{"compound": "Pt3Hf2S2Se8", "space_group": "P-3m1", "method": "r²SCAN+rVV10", "calculated energy band gap [eV]": 0.00}
{"compound": "HAuO2", "space_group": "Pmn2_1", "method": "GW (G₀W₀@PBE)", "calculated energy band gap [eV]": 3.03}
{"compound": "InCd2AgS4", "space_group": "Pmn2_1", "system": "same cell size and shape as AgCd2GaS4", "method": "PBEsol", "calculated energy band gap [eV]": 0.79}
{"compound": "MoWS4", "space_group": "P-6m2", "system": "+3% biaxial strain parallel to (0001), zero out-of-plane strain", "method": "GW (G₀W₀@PBE)", "calculated energy band gap [eV]": 0.95, "measured": "unstrained MoWS4 (alloy, P63/mmc): band gap 1.4 eV (photoluminescence at ambient conditions)"}
{"compound": "Pb2TaBa3O9", "space_group": "P4/mmm", "method": "PBEsol", "calculated energy band gap [eV]": 0.00}
{"compound": "wurtzite BAs", "space_group": "P63mc", "method": "WC", "calculated energy band gap [eV]": 1.04, "measured": "BAs (cubic, F-43m): band gap 1.81 eV"}
{"compound": "InAl5N6", "space_group": "P3m1", "system": "at 15 GPa", "method": "HSE06@PBE", "calculated energy band gap [eV]": 2.78}
{"compound": "high quartz (silicon dioxide)", "system": "+1.5% isotropic strain within the (0001) plane", "method": "WC", "calculated energy band gap [eV]": 5.98, "measured": "unstrained SiO2 (amorphous): band gap 8.9 eV (approximate)"}
{"compound": "Ge3SiO8", "space_group": "P2/m", "system": "-1% isotropic strain within the (100) plane", "method": "HSE06@PBE", "calculated energy band gap [eV]": 4.44}
{"compound": "InAuBr4", "space_group": "P3m1", "method": "HSEsol", "calculated energy band gap [eV]": 0.00}
{"compound": "cubic perovskite NbBaO3", "space_group": "Pm-3m", "system": "+0.75% uniaxial deformation along [110]", "method": "r²SCAN", "calculated energy band gap [eV]": 0.00}
{"compound": "IrPt3Si4", "space_group": "Cm", "system": "-0.5% uniaxial deformation along [001]", "method": "PBEsol", "calculated energy band gap [eV]": 0.00}